First-principles data

Formula	Symmetry	Theory	Remark	E_f [eV atom⁻¹]	measured
hexagonal SnWTe4	P-6m2, hexagonal	optB88-vdW	doubtful: it includes the strain energy of another functional's geometry	0.0	-
hexagonal ordered Ge1.5Si1.5N4	P-6, hexagonal	GGA-PBE	doubtful: it includes the strain energy of another functional's geometry	-0.6	-
monoclinic dicopper tin trisulfide	Cc, monoclinic	PET-OMAD-S (machine-learned potential)	-	-0.4	formation enthalpy = -264 kJ/mol (from its formation enthalpy from sulphides)
Cd3MgZnSeTe4	C222	rSCAN	doubtful: it includes the strain energy of another functional's geometry	-0.7	-
SnPbSeTe	R3m	r²SCAN+rVV10+SOC	doubtful: it includes the strain energy of another functional's geometry	-0.4	-
rhombohedral ordered Sn0.5Ge0.25Si0.25	R3m, rhombohedral	GGA-PBE	-	0.1	-
monoclinic TiMoGe4	P2/c, monoclinic	DFT-LDA	doubtful: it includes the strain energy of another functional's geometry	-0.3	-
Rb4RuS4	P-43m	PET-OMat-S (machine-learned potential)	-	-0.7	-
hexagonal MoReS2Se2	P-6m2, hexagonal	DFT-LDA	doubtful: it includes the strain energy of another functional's geometry	-0.6	-
trigonal RuCo2Ag	P3m1, trigonal	DFT-LDA	doubtful: it includes the strain energy of another functional's geometry	0.4	-
AlInAs2	P3m1	PET-OMAD-S (machine-learned potential)	-	-0.1	-
tetragonal Bi4P	I4/mmm, tetragonal	GGA-PBE	-	0.2	-